Calculated properties

When KInS2 (C2/c) is measured, the volume is 27.91 Å³/atom (diffraction). Within PBEsol, KInS2 (space group Pna2_1) is found to have a cell volume per atom of 27.9 Å³/atom.
Within PBEsol, Cd3HgS4 (space group Pm-3m) is found to have a D(E) averaged from about 0.2 eV below to about 0.2 eV above E_F of 0.151 states/eV per atom.
Within mBEEF, BaYSe2Cl (space group P4/mmm) is found to have a conduction-band effective mass of 0.44 m0.
zinc aluminum selenide (ZnAl2Se4) (space group R-3m) ((0001) biaxial strain, ε = +2%) was studied in r²SCAN+D3(BJ), where its conduction-band effective mass equals 0.18 m0.
Within r2SCAN, ScPd2Sb (space group Immm) is found to have a D(E) averaged from about 0.4 eV below to about 0.4 eV above E_F of 0.240 states/eV per atom and an energy difference ΔE with respect to the Fm-3m phase of -13.26 meV/atom.
A nanosheet of titanium disulphide (TiS2) (+3% in-plane biaxial strain) was studied in PBEsol (remark: without LO-TO splitting), where its highest optical phonon frequency at Γ equals 360 cm⁻¹.
C5FeO5 (space group C2/c) (at 4 GPa) was studied in HSE06+D3, where its calculated bandgap equals 4.71 eV.
La5Ag4Sn (space group P4/mmm) was studied in BLYP, where its cell volume per atom equals 29.9 Å³/atom.
Within PBEsol, Ti2Fe3Al (space group P4/mmm) is found to have a cell volume per atom of 12.2 Å³/atom.
Within rVV10, hexachlorobenzene (perchlorobenzene) ((100) biaxial strain, ε = +1%) is found to have a strain energy of 0.210 meV/atom and a mean in-plane normal stress in the tension-positive convention of 0.193 GPa.
Within r²SCAN+D3(BJ), TiPtO4 (space group Cmmm) is found to have a median of the energy distribution of optical transitions of 4.785 eV and an energy difference ΔE with respect to the Imm2 phase of -7.84 meV/atom.
SrInSn4 (space group Immm) was studied in LDA, where its D(E) averaged from about 0.2 eV below to about 0.2 eV above E_F equals 0.412 states/eV per atom.